First-principles data

Q: What does r2SCAN+U give for tetragonal CoPO4 [I-4, #82]?
A: The heat of formation is -1.89 eV per atom.

Task: estimate the r2SCAN+U result for Ba3CrSn2O9 [C2/m].
Answer: heat of formation -2.53 eV per atom

Q: What does r²SCAN give for orthorhombic SrGeN2 [Cmce, #64]?
A: The heat of formation is -0.68 eV per atom.

Q: What does r²SCAN give for tetragonal NiPt2Ge [I4/mcm, #140]?
A: The heat of formation is -0.28 eV per atom.

Q: What does r²SCAN give for orthorhombic Ta2Bi2Li2O9 [Pbam, #55]?
A: The heat of formation is -2.24 eV per atom.

Task: estimate the PBE result for HgF2 [P4/nmm].
Answer: heat of formation -1.35 eV per atom
In the lab, HgF2 (fluorite (C1), Fm-3m) shows a formation enthalpy of -422.6 kJ/mol (298.15 K).

Task: estimate the r2SCAN+rVV10 result for α-PtO2 [P-3m1, #164].
Answer: heat of formation -0.60 eV per atom
As measured, PtO2 (phase not stated) has a formation enthalpy of -134 kJ/mol (298 K).

Task: estimate the r²SCAN result for Pt2ZnP [P21] (no spin).
Answer: heat of formation -0.48 eV per atom

Q: What does r2SCAN+U+rVV10 give for monoclinic Mn2O3 [P2_1/c, #14]?
A: The heat of formation is -1.95 eV per atom.
Measurements on Mn2O3 (cubic, Ia-3) find a formation enthalpy of -958 kJ/mol (298 K).

Task: estimate the r²SCAN result for V2ReO6 [C2/m].
Answer: heat of formation -2.29 eV per atom

Q: What does r2SCAN+rVV10 give for zinc-blende BP [F-43m, #216]?
A: The heat of formation is -0.49 eV per atom.
In experiments on it, the formation enthalpy is -115.5 kJ/mol (cubic, 298 K).

Task: estimate the r2SCAN+rVV10 result for Ca2MnWO6 [P21/c].
Answer: heat of formation -2.84 eV per atom

Task: estimate the r²SCAN result for cubic InHg2Ac [Fm-3m, #225].
Answer: heat of formation -0.53 eV per atom

Q: What does PBE give for monoclinic ScCuF6 [P2_1/c, #14]?
A: The heat of formation is -2.62 eV per atom.

Q: What does r2SCAN+U+rVV10 give for monoclinic OsFeCl8 [P2/c, #13]?
A: The heat of formation is -0.77 eV per atom.

Q: What does r²SCAN give for Lu6MnGe2 [P-62m]?
A: The heat of formation is -0.50 eV per atom.

Q: What does r2SCAN+rVV10 give for triclinic SnIn5Sb3Te [P1, #1]?
A: The heat of formation is -0.20 eV per atom.

Q: What does r²SCAN give for trigonal USc2Ba3O9 [P-3m1, #164]?
A: The heat of formation is -3.53 eV per atom.

Q: What does r2SCAN+U give for orthorhombic Ni2BaRb2O5 [Cmcm, #63]?
A: The heat of formation is -1.51 eV per atom.

Q: What does HSE06 give for monoclinic ordered Hf0.5Ti0.5O2 [P2/c, #13]?
A: The heat of formation is -3.40 eV per atom.
Measurements on HfTiO4 (orthorhombic alpha-PbO2 type, disordered, Pbcn) find a formation enthalpy of -2034 kJ/mol (powder, 298 K, oxide-melt solution calorimetry with tabulated oxide enthalpies).

Q: What does r²SCAN give for L12 ZrRh3 [Pm-3m]?
A: The heat of formation is -0.74 eV per atom.

Q: What does HSEsol give for orthorhombic Cu2BaTl2Se5 [P222_1, #17]?
A: The heat of formation is -0.69 eV per atom.

Task: estimate the r²SCAN result for tetragonal Sn2Pt2NbSc [I-42d, #122].
Answer: heat of formation -0.96 eV per atom

Q: What does r²SCAN give for ScCoAs [Pnma] (no spin)?
A: The heat of formation is -0.89 eV per atom.

Q: What does r2SCAN+rVV10 give for monoclinic Cu2IO6 [P2, #3]?
A: The heat of formation is -0.45 eV per atom.

Q: What does r²SCAN give for CsNbF3 [Pm-3m]?
A: The heat of formation is -2.63 eV per atom.

Q: What does r2SCAN+rVV10 give for sulvanite-type NbCu3S4?
A: The heat of formation is -0.69 eV per atom.

Task: estimate the r2SCAN+rVV10 result for tetragonal SnZnTl2Te4 [I-42m, #121].
Answer: heat of formation -0.37 eV per atom

Task: estimate the HSEsol result for triclinic InTl3Cl6 [P-1, #2].
Answer: heat of formation -1.12 eV per atom

Q: What does PBE give for tetragonal SnK4Te4 [P-42_1c, #114]?
A: The heat of formation is -0.84 eV per atom.

Q: What does r²SCAN give for cubic CoCu6O8 [Fm-3m, #225]?
A: The heat of formation is -0.77 eV per atom.

Q: What does r²SCAN give for trigonal Au3Na [P3m1, #156]?
A: The heat of formation is -0.24 eV per atom.